{"formula": "Cu3Al", "sg": "I4/mmm", "xc": "OFR2", "cell volume per atom [Å³/atom]": 11.9}
{"formula": "Hf2Pb", "sg": "I4/mmm", "xc": "r2SCAN", "N(E) within ~0.2 eV of EF [states/eV per atom]": 0.437, "average vF [10⁵ m/s]": 3.837}
{"formula": "AlB2P2As", "sg": "Imm2", "case": "5 GPa", "xc": "rSCAN", "calculated lowest direct band-gap energy E_dir [eV]": 0.491}
{"formula": "Cs2BrClF4", "sg": "P2/m", "xc": "r²SCAN+D3(BJ)-ATM", "average high-frequency dielectric constant": 2.259, "mean long-wavelength refractive index": 1.503}
{"formula": "rocksalt cadmium(II) oxide", "case": "-2.4% [001] uniaxial strain", "observed": "unstrained CdO (Fm-3m): volume = 12.94 Å³/atom (diffraction)", "xc": "AM05", "cell volume per atom [Å³/atom]": 12.9}
{"formula": "Hf2WB2", "sg": "P4/mbm", "xc": "PBEsol", "K0 [GPa]": 229}
{"formula": "Ga4C3", "sg": "R-3m", "case": "(0001) in-plane biaxial strain of +0.8%", "xc": "HSE06", "calculated lowest direct band-gap energy E_dir [eV]": 2.047, "strain-induced change in total energy [meV atom⁻¹]": 2.041, "direction-averaged in-plane stress σip (positive for tension) [GPa]": 3.265}
{"formula": "KAg2PS4", "sg": "I-42m", "observed": "a = 6.647, c = 8.169 Å (diffraction)", "xc": "HSE06", "a [Å]": 6.621, "lattice constant c [Å]": 8.471, "density [g/cc]": 3.703, "mean nearest-neighbour (NN) spacing [Å]": 2.335}
{"formula": "NiPd5Ag2", "sg": "P2/m", "xc": "PET-OMat-S (machine-learned potential)", "isotropic shear modulus μ (Hill approximation) [GPa]": 47.30, "aggregate Young's modulus Y (VRH) [GPa]": 127.9, "νH": 0.352, "polycrystalline longitudinal sound velocity [km/s]": 4.359, "transverse elastic wave velocity in the polycrystal [km/s]": 2.082, "Debye temperature from elastic constants [K]": 280.6}
{"formula": "Cs3WO3F3", "sg": "R3", "xc": "mBEEF", "cell volume per atom [Å³/atom]": 22.4}
{"formula": "ZrHf2Mo", "sg": "P4/mmm", "case": "on the lattice of ZrTi2Mo", "xc": "vdW-DF3-opt1", "N(E) within ~0.2 eV of EF [states/eV per atom]": 1.326, "average vF [10⁵ m/s]": 4.251}
{"formula": "Sc3PdGa3Ge2", "sg": "P-62m", "xc": "r2SCAN", "cell volume per atom [Å³/atom]": 17.4}
{"formula": "NiRh2Ga3", "sg": "P4/mmm", "case": "with the lattice vectors of IrRh2Ga3", "xc": "LDA (VWN)", "N(E) within ~0.2 eV of EF [states/eV per atom]": 0.552}
{"formula": "WV2S5Te", "sg": "Cm", "case": "with the lattice vectors of WMo2S5Te", "xc": "HSE06+D3(BJ)", "calculated bandgap [eV]": 0.00}
{"formula": "BaSr2CaSe4", "sg": "Cmmm", "case": "(010) in-plane biaxial strain of -0.75%", "xc": "HSE06", "calculated bandgap [eV]": 2.84}
{"formula": "W3Ir", "sg": "Pm-3n", "xc": "LDA", "N(E) within ~0.2 eV of EF [states/eV per atom]": 0.930}
{"formula": "VW2TiSi8", "sg": "P4/mmm", "xc": "LDA", "formation energy [eV per atom]": -0.48}
{"formula": "Gd3ScS", "sg": "Pm-3m", "xc": "PBEsol+SOC", "net magnetic moment μ [μB per atom]": 4.45}
{"formula": "InGa2Al2N5", "sg": "Imm2", "xc": "PBEsol", "hole effective mass mh* harmonically averaged over directions [m_0]": 0.515, "isotropic shear modulus μ (Hill approximation) [GPa]": 93.66, "aggregate Young's modulus Y (VRH) [GPa]": 239.6, "νH": 0.279, "Vickers hardness (empirical model) [GPa]": 14.14}
{"formula": "LuSc2InN4", "sg": "Pmmm", "xc": "PBEsol", "hole effective mass mh* harmonically averaged over directions [m_0]": 0.525, "isotropic shear modulus μ (Hill approximation) [GPa]": 129.3, "aggregate Young's modulus Y (VRH) [GPa]": 318.1, "νH": 0.230, "polycrystalline longitudinal sound velocity [km/s]": 7.001}
{"formula": "K2YO6Br", "sg": "Fm-3m", "case": "with the lattice vectors of K2YO6I", "xc": "HSE06", "calculated bandgap [eV]": 2.03}
{"formula": "La2InCu", "sg": "Fm-3m", "case": "on the lattice of La2AgCu", "xc": "HSE06", "N(E) within ~0.2 eV of EF [states/eV per atom]": 0.760, "average vF [10⁵ m/s]": 2.876}
{"formula": "IrAlS", "sg": "Pmn2_1", "xc": "DD-PBE0", "calculated lowest direct band-gap energy E_dir [eV]": 1.244}
{"formula": "CaAg2GeS4", "sg": "I222", "xc": "r²SCAN+D3(BJ)", "me* [m_0]": 0.26}